Calculated properties

Crystal  Symmetry  Case  Method  Remark  Volume [Å³/atom]  measured
AgMnZnAsTe4  I-4, No. 82  -  PBEsol  -  30.6  -
ZnS  P3m1  -  HSE06  -  20.0  ZnS (16-layer polytype, P63mc): volume 19.78 Å³/atom (diffraction)
CaSnS2  P4/nmm, No. 129  initially P21/m  HSE06  -  24.1  -
PtTaCl6  C2/m, No. 12  -  r²SCAN+rVV10  -  24.4  -
C3H5N9  P-1, No. 2  under biaxial strain of -1.5% in the (001) plane  HSE06+D3  -  9.7  unstrained C3H5N9 (P-1): volume 9.92 Å³/atom (150 K, diffraction)
ScMnFe2C  P4/mmm, No. 123  -  PBEsol  -  11.2  -
Hf10PdPt  C2/m, No. 12  -  HSE06  -  21.1  -
Hf3NbN  Pm-3m, No. 221  -  PET-OMat-S (machine-learned potential)  -  17.6  -
Li2CuSbS4  Pc, No. 7  under biaxial strain of +1% in the (001) plane  PBEsol  -  21.0  -
vacancy-ordered double perovskite potassium hexachlorostannate  Fm-3m, No. 225  under biaxial strain of -2% in the (001) plane  PET-OMat-S (machine-learned potential)  -  29.3  unstrained K2SnCl6 (Fm-3m): volume 27.45 Å³/atom (diffraction)
Mg4TiSnO8  P-1, No. 2  -  r2SCAN  -  12.1  -
C7H11NO5  P-1, No. 2  -2% axial strain in the [010] direction  r²SCAN+D3(BJ)  -  8.5  unstrained C7H11NO5 (P-1): volume 9.05 Å³/atom (295 K, diffraction)
Ni2AuIn2  P3m1, No. 156  -  PBEsol  -  16.6  -
Cu2CdSiTe4  Fmm2, No. 42  -  HSE06  -  28.2  -
dinickel germanide  P63/mmc, No. 194  -  r2SCAN  -  11.5  -
ordered Al0.5Ga0.5Ni3  P4/mmm, No. 123  -  PBEsol  -  11.0  -
Co2PtSiGe  Amm2, No. 38  under 4 GPa  PBEsol  -  13.5  -
La4Sn3  R-3, No. 148  -  optB88-vdW  -  33.6  -
Sr6AgPt  R-3, No. 148  -  PET-OMat-S (machine-learned potential)  -  45.1  -
Fe3Si2  R-3m, No. 166  under biaxial strain of -2.25% in the (0001) plane  r2SCAN  doubtful  12.4  -
LaHgSbS  R-3m  -2.4% biaxial strain in the (0001) plane  PBEsol  -  27.1  -
Ag3PSe4  P-43m, No. 215  -  SG4  -  24.3  -
ZrPt3S4Se4  P3m1, No. 156  under 1 GPa  rev-vdW-DF2  -  20.2  -
TiRuIr2Si5  P3m1  -  PBEsol  -  15.5  -